Benchmark for K2NaCrF6 (Fm-3m)

Lattice constant a
- calculated, PBE+U: 8.436 Å
- calculated, r2SCAN meta-GGA: 8.234 Å
- calculated, HSE06 hybrid DFT: 8.315 Å
- calculated, DFT (PBE): 8.402 Å
- measured: 8.275 Å (293 K, diffraction)
- measured: 8.266 Å (elpasolite, X-ray diffraction)

Volume
- calculated, BLYP: 14.96 Å³/atom
- calculated, MACE-MPA-0 (machine-learned potential): 15.29 Å³/atom
- calculated, DFT (PBE): 14.83 Å³/atom
- calculated, HSE06 hybrid DFT: 14.37 Å³/atom
- calculated, r2SCAN+U: 13.98 Å³/atom
- calculated, r2SCAN+rVV10: 13.69 Å³/atom
- calculated, DFT (PBEsol): 14.05 Å³/atom
- calculated, PET-OMat-S (machine-learned potential): 14.99 Å³/atom
- calculated, r2SCAN meta-GGA: 13.95 Å³/atom
- calculated, PBE+U: 15.01 Å³/atom
- calculated, LAK: 13.79 Å³/atom
- measured: 14.17 Å³/atom (293 K, diffraction)